First-principles data

1. hafnium nickel phosphide HfNi4P2 (P4_2/mnm), (001)-oriented surface, film thickness 7.1 Å: hybrid DFT (HSE06) (remark: doubtful: it includes the strain energy of another functional's geometry) surface energy per unit area 2.1 J m⁻²
2. FeSi-type PdAl, germanium on the palladium site, 1-in-16 replacement: N12 electronic DOS in a window of about ±0.4 eV centered on the Fermi energy 0.216 states/eV per atom
3. platinum silicide PtSi (I4/mcm): DFT-PBEsol E_form -0.6 eV/atom [measured: PtSi (Pnma): formation enthalpy -120 kJ/mol, or -0.62 eV/atom (298.15 K)]
4. strontium phosphide Sr2P (Fd-3m): DFT-PBEsol electronic DOS in a window of about ±0.4 eV centered on the Fermi energy 0.493 states/eV per atom
5. Co4Ni intermetallic (Immm), (010)-oriented surface, film thickness 7.0 Å: DFT-PBEsol mean NN distance 2.397 Å, slab thickness d between the centres of the outermost atoms 5.133 Å, min. internuclear distance 2.388 Å
6. FeSi-type OsSi: TM E_form -0.5 eV/atom [measured: formation enthalpy -65.2 kJ/mol (298 K)]
7. strontium zinc platinum oxide Sr3ZnPtO6 (R-3c), boron on the zinc site, 1-in-4 replacement: MACE-MPA-0 (machine-learned potential) substitution energy E_sub -0.8 eV
8. LaPd4ZnAl2 intermetallic (R-3m), neutral lanthanum on the aluminum site, calculated in a cell of 32 atoms: mBEEF electronic DOS in a window of about ±0.4 eV centered on the Fermi energy 0.432 states/eV per atom